Calculated properties

crystal; space group; case; theory; remark; calculated E_gap [eV]; experiment
rock-salt NbN; -; -; r2SCAN meta-GGA; -; 0.00; band gap 0 eV (a metal, no gap)
FeAlH6; R-3; -; HSE06 hybrid DFT; doubtful; 2.36; -
Ti2TaNi; P4/mmm, tetragonal; -; WC; -; 0.00; -
TeBr3; Cm, monoclinic; at 1 GPa; LC-ωPBE; -; 7.29; -
LiGeNO; Pmmn, orthorhombic; -; r²SCAN+D3(BJ); -; 2.68; -
NaAgTe; P63/mmc; -; HSE06 hybrid DFT; -; 1.15; -
TiAl; P-6m2, hexagonal; -; HSE06 hybrid DFT; -; 0.00; TiAl (P4/mmm): band gap 0 eV (metallic, no gap)
Rb2La2SSe3; P3m1, trigonal; -; DD-r²SCANH; -; 3.82; -
Cs2Li4PSb; Pmm2, orthorhombic; -; HSE06 hybrid DFT; -; 1.24; -
δ-GaSe; P63mc, hexagonal; +1% uniaxial strain along [11-20]; evGW0@r²SCAN; -; 1.84; GaSe (P63mc): band gap 3.5 eV (film, 1 layer, 77 K, scanning tunnelling spectroscopy)
chalcopyrite AgAlTe2; -; -; optB88-vdW; -; 1.14; band gap 2.35 eV (chalcopyrite)
ZnSiO3; Ibam; -; r²SCAN+D3(BJ)-ATM; -; 4.04; -
As2OSeS; P1, triclinic; -; HSE06+D3(BJ); -; 1.27; -
pyrite-type PbO2; -; -; r2SCAN meta-GGA; -; 0.00; PbO2 (β, P42/mnm): optical gap 1.7 eV
α-Ta2C; P-3m1; -; SG4; -; 0.00; band gap 0 eV (a metal, no gap)
CdZnO2; Pmc21, orthorhombic; -; r²SCANh; -; 1.25; -